Relaxed structures from a DFT study of Pb on B's site in BN (F-43m)

They can include metastable forms and reference structures, such as a clean host or a free molecule. Learned potentials proposed many of the starting structures, and made any amorphous part.

A periodic cell (B63N64Pb, net moment 1 μB), relaxed in HSE06 with forces of up to 0.16 eV/Å left:
128
Lattice="-7.2194 0 7.2194 0 7.2194 7.2194 -7.2194 7.2194 0" pbc="T T T"
Pb -7.218 7.217 0.003
N -2.706 2.706 2.705
N -4.512 4.512 2.705
N -6.32 6.32 2.711
N -8.117 8.117 2.711
B -7.22 3.61 3.611
B -3.609 3.609 3.61
B -9.031 5.407 3.626
B -5.414 5.414 3.613
B -10.828 7.218 3.611
B -7.219 7.219 3.616
B -3.61 7.22 3.61
B -9.024 9.024 3.613
B -5.407 9.031 3.626
B -7.217 10.828 3.611
N -4.512 2.706 4.511
N -6.315 4.513 4.513
N -2.706 4.512 4.511
N -8.123 6.315 4.514
N -4.513 6.315 4.512
N -9.925 8.123 4.512
N -6.315 8.123 4.514
N -8.123 9.925 4.512
B -9.031 3.625 5.408
B -5.414 3.612 5.415
B -10.814 5.407 5.408
B -7.218 5.415 5.416
B -3.612 5.414 5.415
B -9.023 7.22 5.416
B -5.415 7.218 5.416
B -10.825 9.024 5.415
B -7.22 9.023 5.416
B -3.624 9.032 5.408
B -9.024 10.826 5.415
B -5.407 10.814 5.408
N -6.32 2.712 6.32
N -8.123 4.515 6.315
N -4.513 4.513 6.314
N -9.923 6.315 6.314
N -6.317 6.317 6.316
N -2.711 6.32 6.319
N -11.726 8.118 6.319
N -8.121 8.121 6.316
N -4.514 8.123 6.315
N -9.924 9.925 6.314
N -6.315 9.924 6.315
N -8.118 11.726 6.32
B -10.829 3.61 7.218
B -7.219 3.615 7.22
B -9.023 5.415 7.221
B -5.415 5.415 7.219
B -10.823 7.219 7.22
B -7.219 7.219 7.22
B -3.614 7.219 7.221
B -9.023 9.023 7.219
B -5.415 9.023 7.222
B -10.829 10.828 7.221
B -7.219 10.823 7.221
B -12.569 9.088 7.257
B -9.088 12.569 7.257
N -8.117 2.712 8.117
N -9.925 4.513 8.123
N -6.315 4.515 8.122
N -11.725 6.321 8.117
N -8.121 6.317 8.12
N -4.514 6.315 8.122
N -9.924 8.123 8.122
N -6.317 8.121 8.12
N -2.711 8.117 8.117
N -8.123 9.923 8.123
N -4.513 9.925 8.123
N -11.689 9.968 8.122
N -9.968 11.689 8.122
N -6.32 11.725 8.117
N -13.293 8.365 8.363
N -8.363 13.293 8.363
B -9.024 3.613 9.025
B -10.825 5.414 9.025
B -7.22 5.415 9.024
B -9.023 7.218 9.024
B -5.414 7.22 9.024
B -10.814 9.031 9.033
B -7.218 9.023 9.025
B -3.612 9.024 9.025
B -12.626 10.843 9.033
B -9.031 10.814 9.033
B -5.413 10.825 9.025
B -10.843 12.626 9.033
B -12.571 7.254 9.088
B -14.403 9.086 9.087
B -7.254 12.571 9.087
B -9.086 14.403 9.088
N -8.123 4.513 9.924
N -9.925 6.315 9.924
N -6.315 6.315 9.923
N -8.123 8.123 9.923
N -4.513 8.123 9.924
N -9.926 9.927 9.926
N -6.314 9.925 9.924
N -11.731 11.731 9.926
N -11.689 8.123 9.968
N -13.534 9.969 9.968
N -8.122 11.689 9.968
N -9.968 13.535 9.968
B -9.024 5.414 10.826
B -7.219 7.219 10.824
B -9.031 9.032 10.815
B -5.414 9.024 10.826
B -10.829 10.829 10.83
B -12.626 12.626 10.816
N -8.118 6.32 11.725
N -9.968 8.123 11.688
N -6.32 8.118 11.725
N -11.731 9.926 11.731
N -8.123 9.968 11.689
N -13.534 11.689 11.689
N -9.926 11.731 11.731
N -11.689 13.534 11.689
B -9.087 7.255 12.571
B -7.255 9.087 12.572
B -14.402 12.57 12.572
B -12.57 14.402 12.571
N -8.362 8.364 13.294
N -13.295 13.295 13.294
N -9.968 9.969 13.533
N -11.689 11.689 13.534
B -9.085 9.086 14.405
B -12.572 12.572 14.405

A periodic cell (B63N64Pb, charge +1), relaxed in DD-RSH-CAM with forces of up to 0.17 eV/Å left:
128
Lattice="-7.2194 0 7.2194 0 7.2194 7.2194 -7.2194 7.2194 0" pbc="T T T"
B -3.61 3.609 0
B -3.616 1.808 1.809
B -5.411 3.603 1.809
B -1.81 3.615 1.809
B -3.604 5.409 1.809
N -2.708 2.707 2.706
N -4.512 4.511 2.706
N -6.32 6.319 2.709
N -8.119 8.118 2.709
B -3.61 -0.001 3.609
B -5.411 1.808 3.604
B -1.81 1.808 3.616
B -7.22 3.609 3.61
B -3.61 3.609 3.61
B -0.001 3.608 3.61
B -9.03 5.408 3.627
B -5.411 5.409 3.616
B -1.809 5.41 3.604
B -7.22 7.218 3.62
B -3.611 7.218 3.61
B -5.41 9.029 3.627
N -4.513 2.706 4.511
N -6.316 4.512 4.511
N -2.708 4.511 4.511
N -8.123 6.315 4.513
N -4.513 6.314 4.511
N -9.927 8.123 4.511
N -6.317 8.121 4.513
N -8.124 9.925 4.511
B -3.604 1.808 5.411
B -9.031 3.627 5.409
B -5.411 3.615 5.411
B -1.809 3.603 5.411
B -10.812 5.407 5.409
B -7.218 5.415 5.417
B -3.616 5.41 5.411
B -9.023 7.221 5.417
B -5.417 7.216 5.417
B -7.222 9.021 5.417
B -3.628 9.029 5.409
B -5.409 10.81 5.409
N -6.321 2.709 6.319
N -8.123 4.514 6.314
N -4.514 4.512 6.313
N -9.925 6.315 6.314
N -6.318 6.316 6.316
N -2.71 6.32 6.318
N -11.73 8.117 6.319
N -8.122 8.12 6.316
N -4.515 8.122 6.315
N -9.926 9.925 6.313
N -6.316 9.923 6.314
N -8.119 11.727 6.319
B -7.22 3.62 7.22
B -3.61 3.609 7.219
B -9.023 5.415 7.222
B -5.417 5.416 7.217
B -10.819 7.218 7.22
B -7.22 7.219 7.22
B -3.621 7.219 7.22
B -9.023 9.021 7.217
B -5.417 9.021 7.222
B -12.565 9.093 7.245
B -7.22 10.817 7.22
B -9.094 12.563 7.244
N -8.12 2.71 8.117
N -9.927 4.512 8.122
N -6.317 4.514 8.121
N -11.729 6.319 8.117
N -8.122 6.316 8.12
N -4.516 6.316 8.12
N -9.924 8.121 8.12
N -6.318 8.12 8.12
N -2.711 8.118 8.117
N -8.123 9.923 8.121
N -4.513 9.925 8.122
N -11.696 9.961 8.122
N -9.963 11.695 8.121
N -6.32 11.727 8.117
N -13.331 8.329 8.332
N -8.328 13.328 8.331
B -5.41 3.626 9.03
B -7.222 5.415 9.023
B -3.627 5.409 9.03
B -9.023 7.216 9.023
B -5.417 7.221 9.023
B -10.812 9.028 9.03
B -7.218 9.021 9.023
B -9.03 10.811 9.03
B -12.566 7.242 9.094
B -14.416 9.092 9.094
B -7.243 12.564 9.094
B -9.093 14.414 9.094
N -8.124 4.512 9.924
N -9.926 6.314 9.924
N -6.317 6.315 9.922
N -8.123 8.121 9.922
N -4.514 8.123 9.924
N -9.927 9.925 9.924
N -6.315 9.925 9.924
N -11.732 11.731 9.924
N -11.696 8.123 9.961
N -13.535 9.962 9.961
N -8.124 11.694 9.961
N -9.963 13.534 9.961
B -5.409 5.408 10.811
B -7.22 7.218 10.819
B -9.03 9.029 10.811
B -10.83 10.828 10.829
N -8.119 6.319 11.727
N -9.964 8.123 11.693
N -6.321 8.117 11.727
N -11.732 9.925 11.729
N -8.125 9.962 11.693
N -13.534 11.694 11.693
N -9.927 11.731 11.73
N -11.696 13.533 11.693
B -9.095 7.244 12.564
B -7.246 9.094 12.564
B -14.414 12.562 12.564
B -12.564 14.412 12.564
N -8.335 8.335 13.326
N -13.324 13.321 13.326
N -9.964 9.963 13.532
N -11.695 11.693 13.532
Pb -7.221 7.217 14.429
B -9.094 9.094 14.415
B -12.565 12.562 14.415

A periodic cell (B63N64Pb, charge -1), relaxed in DD-RSH-CAM:
128
Lattice="-7.2194 0 7.2194 0 7.2194 7.2194 -7.2194 7.2194 0" pbc="T T T"
Pb -7.223 7.216 0.019
N -2.709 2.702 2.7
N -4.518 4.511 2.7
N -6.327 6.32 2.707
N -8.119 8.112 2.707
B -3.614 3.606 3.605
B -5.423 5.415 3.606
B -7.223 7.216 3.606
B -3.615 7.221 3.608
B -9.024 9.017 3.606
B -5.408 9.031 3.622
B -7.218 10.825 3.608
N -4.517 2.703 4.507
N -6.32 4.511 4.508
N -2.711 4.51 4.507
N -8.128 6.312 4.511
N -4.518 6.312 4.508
N -9.928 8.12 4.509
N -6.319 8.121 4.511
N -8.127 9.921 4.508
B -5.422 3.607 5.413
B -7.223 5.411 5.411
B -3.615 5.414 5.413
B -9.028 7.216 5.411
B -5.418 7.216 5.411
B -10.832 9.018 5.413
B -7.223 9.021 5.411
B -3.626 9.029 5.404
B -9.025 10.824 5.413
B -5.41 10.813 5.404
N -6.324 2.71 6.317
N -8.127 4.512 6.311
N -4.518 4.511 6.31
N -9.927 6.312 6.311
N -6.322 6.314 6.313
N -2.718 6.317 6.317
N -11.729 8.115 6.317
N -8.125 8.118 6.313
N -4.519 8.12 6.311
N -9.928 9.921 6.31
N -6.32 9.92 6.311
N -8.123 11.722 6.317
B -7.222 3.607 7.217
B -3.614 3.607 7.22
B -9.028 5.411 7.217
B -5.418 5.411 7.217
B -10.832 7.217 7.217
B -7.223 7.216 7.217
B -3.615 7.215 7.217
B -9.029 9.022 7.217
B -5.418 9.021 7.217
B -7.224 10.825 7.217
B -12.573 9.086 7.271
B -9.093 12.566 7.271
N -8.118 2.71 8.112
N -9.929 4.51 8.118
N -6.318 4.512 8.12
N -11.729 6.321 8.112
N -8.125 6.315 8.117
N -4.519 6.311 8.12
N -9.928 8.122 8.12
N -6.322 8.118 8.117
N -2.718 8.112 8.112
N -8.129 9.92 8.12
N -4.517 9.922 8.118
N -11.684 9.975 8.118
N -9.982 11.676 8.118
N -6.328 11.722 8.111
N -13.249 8.41 8.395
N -8.416 13.243 8.394
B -9.024 3.607 9.016
B -10.833 5.415 9.017
B -7.223 5.41 9.022
B -9.029 7.217 9.022
B -5.417 7.216 9.022
B -10.82 9.032 9.033
B -7.224 9.022 9.022
B -3.614 9.018 9.017
B -12.627 10.839 9.032
B -9.039 10.813 9.032
B -5.422 10.826 9.017
B -10.845 12.62 9.032
B -12.579 7.27 9.078
B -14.389 9.079 9.077
B -7.276 12.573 9.077
B -9.086 14.382 9.077
N -8.127 4.51 9.92
N -9.929 6.312 9.92
N -6.319 6.312 9.919
N -8.128 8.121 9.919
N -4.517 8.12 9.92
N -9.93 9.924 9.925
N -6.319 9.922 9.92
N -11.735 11.728 9.925
N -11.686 8.119 9.972
N -13.54 9.973 9.972
N -8.126 11.679 9.972
N -9.979 13.533 9.972
B -9.026 5.413 10.823
B -7.223 7.216 10.824
B -9.037 9.03 10.816
B -5.42 9.019 10.824
B -10.833 10.826 10.829
B -7.229 10.827 10.827
B -12.628 12.621 10.816
B -9.038 12.621 10.841
B -10.832 14.43 10.828
N -8.122 6.317 11.718
N -9.977 8.118 11.682
N -6.324 8.115 11.719
N -11.735 9.924 11.729
N -8.125 9.97 11.682
N -13.54 11.682 11.682
N -9.931 11.728 11.729
N -11.689 13.533 11.682
B -9.085 7.263 12.572
B -7.27 9.077 12.573
B -9.036 10.839 12.623
B -14.396 12.574 12.573
B -10.82 12.622 12.623
B -12.581 14.388 12.572
N -8.387 8.379 13.258
N -13.279 13.271 13.258
N -9.974 9.968 13.532
N -11.691 11.684 13.532
B -9.079 9.072 14.39
B -10.833 10.826 14.428
B -12.587 12.58 14.39

A periodic cell (B63N64Pb, net moment 1 μB), relaxed in DD-RSH-CAM with forces of up to 0.24 eV/Å left:
128
Lattice="-7.2194 0 7.2194 0 7.2194 7.2194 -7.2194 7.2194 0" pbc="T T T"
Pb -7.217 7.216 0.003
N -2.706 2.706 2.705
N -4.512 4.512 2.705
N -6.32 6.32 2.711
N -8.117 8.117 2.711
B -7.222 3.61 3.611
B -3.609 3.609 3.61
B -9.031 5.407 3.626
B -5.414 5.414 3.614
B -10.828 7.216 3.611
B -7.219 7.219 3.616
B -3.61 7.222 3.61
B -9.024 9.024 3.614
B -5.407 9.031 3.626
B -7.216 10.828 3.611
N -4.512 2.706 4.511
N -6.315 4.513 4.512
N -2.706 4.512 4.511
N -8.123 6.315 4.514
N -4.513 6.315 4.512
N -9.925 8.123 4.512
N -6.315 8.123 4.514
N -8.123 9.925 4.512
B -9.031 3.625 5.408
B -5.414 3.613 5.415
B -10.813 5.407 5.408
B -7.218 5.415 5.416
B -3.612 5.414 5.415
B -9.023 7.22 5.416
B -5.415 7.218 5.416
B -10.825 9.024 5.415
B -7.22 9.023 5.416
B -3.625 9.032 5.408
B -9.024 10.826 5.415
B -5.407 10.813 5.409
N -6.32 2.712 6.32
N -8.123 4.515 6.314
N -4.513 4.513 6.314
N -9.923 6.315 6.314
N -6.317 6.317 6.316
N -2.712 6.32 6.32
N -11.726 8.118 6.319
N -8.121 8.121 6.316
N -4.514 8.123 6.315
N -9.924 9.925 6.314
N -6.315 9.923 6.315
N -8.118 11.726 6.32
B -7.219 3.615 7.221
B -9.023 5.415 7.221
B -5.415 5.415 7.219
B -10.823 7.219 7.22
B -7.219 7.219 7.22
B -3.615 7.219 7.221
B -9.023 9.023 7.219
B -5.415 9.023 7.222
B -10.829 10.828 7.222
B -7.219 10.823 7.221
B -12.569 9.088 7.258
B -9.088 12.569 7.258
N -8.117 2.713 8.117
N -9.925 4.513 8.122
N -6.315 4.515 8.122
N -11.725 6.321 8.117
N -8.121 6.317 8.12
N -4.514 6.315 8.122
N -9.923 8.123 8.122
N -6.317 8.121 8.12
N -2.712 8.117 8.117
N -8.123 9.923 8.122
N -4.512 9.925 8.122
N -11.689 9.968 8.122
N -9.968 11.689 8.121
N -6.32 11.725 8.117
N -13.294 8.364 8.363
N -8.363 13.294 8.362
B -9.024 3.613 9.025
B -10.825 5.414 9.025
B -7.22 5.415 9.024
B -9.023 7.218 9.024
B -5.414 7.22 9.024
B -10.814 9.031 9.033
B -7.218 9.023 9.025
B -3.612 9.024 9.025
B -12.626 10.843 9.033
B -9.031 10.814 9.033
B -5.413 10.825 9.025
B -10.843 12.626 9.033
B -12.571 7.256 9.088
B -14.401 9.086 9.087
B -7.255 12.571 9.087
B -9.086 14.401 9.088
N -8.123 4.513 9.924
N -9.925 6.315 9.924
N -6.315 6.315 9.923
N -8.123 8.123 9.923
N -4.513 8.123 9.924
N -9.926 9.927 9.926
N -6.315 9.925 9.924
N -11.731 11.731 9.926
N -11.689 8.122 9.967
N -13.535 9.968 9.968
N -8.122 11.689 9.968
N -9.968 13.535 9.968
B -9.024 5.414 10.826
B -7.219 7.219 10.824
B -9.031 9.032 10.815
B -5.414 9.024 10.826
B -10.829 10.829 10.83
B -12.626 12.626 10.816
N -8.118 6.32 11.725
N -9.968 8.123 11.689
N -6.32 8.118 11.725
N -11.731 9.926 11.731
N -8.123 9.968 11.689
N -13.535 11.689 11.689
N -9.926 11.732 11.731
N -11.69 13.535 11.689
B -9.087 7.257 12.571
B -7.256 9.087 12.571
B -14.401 12.57 12.572
B -12.57 14.401 12.572
N -8.361 8.363 13.294
N -13.297 13.296 13.296
N -9.968 9.968 13.534
N -11.69 11.69 13.534
B -9.085 9.086 14.404
B -10.829 10.829 14.436
B -12.572 12.572 14.404
